First-principles data

According to PBE+D3, trigonal LiNbO<sub>3</sub> has a modulus of elasticity in shear (isotropic) of 63.4 GPa, an isotropic Young's modulus of 161 GPa, a polycrystalline Poisson's ratio ν of 0.268, an elastic stiffness coefficient c<sub>11</sub> of 202 GPa, an elastic stiffness coefficient c<sub>12</sub> of 66.1 GPa and an elastic stiffness coefficient c<sub>13</sub> of 68.7 GPa. When it is measured, the shear modulus is 66.86 GPa (trigonal, single crystal, 298 K, Hill average of single-crystal constants, adiabatic, ultrasonic pulse), the Young's modulus is 170 GPa, the Poisson's ratio is 0.258 (trigonal, single crystal, 293 K, Hill average of single-crystal constants, adiabatic, resonance), the C11 is 203 GPa (single crystal, constant field), the C12 is 54.72 GPa (single crystal, 299 K) and the C13 is 68.11 GPa (296 K, ultrasonic velocities).